DFT results

## In3YAl2N6 in Cm
HSE06@PBE results
computed minimum vertical band gap: 1.912 eV

## 2H-MoTe₂ in P6₃/mmc, hexagonal, pressurized to 1 GPa
GW (G0W0 from PBE) results
computed minimum vertical band gap: 1.371 eV
experimental value: MoTe2 (P63/mmc): smallest direct gap = 1.06 eV (roughly, as the A exciton's energy, at an unstated temperature, by spectroscopic ellipsometry, on exfoliated multilayer flakes)

## La₂Cl₃Br₃ in Pm, monoclinic, strained +5.4% in shear between [010] and [001]
WC results
computed minimum vertical band gap: 3.255 eV

## AlGa2P3 in P3m1, on the lattice of AlGa2As3
HSE06@PBE results
computed minimum vertical band gap: 1.912 eV

## TiSiC2 in R3m, -2% biaxial strain in the (0001) plane
optB88-vdW results
computed minimum vertical band gap: 1.329 eV

## InBN₂ in R3, rhombohedral, pressurized to 10 GPa
r2SCAN+D3(BJ) results
computed minimum vertical band gap: 0.461 eV

## HfZrO₄ in Pc, monoclinic, -0.5% biaxial strain parallel to (001)
HSE06@PBE results
computed minimum vertical band gap: 6.250 eV

## 6H-SiC in P63mc, +1.6% biaxial strain in the (0001) plane
HSE06 results
computed minimum vertical band gap: 4.155 eV
experimental value: unstrained SiC (3C, F-43m): smallest direct gap = 6.0 eV (298 K)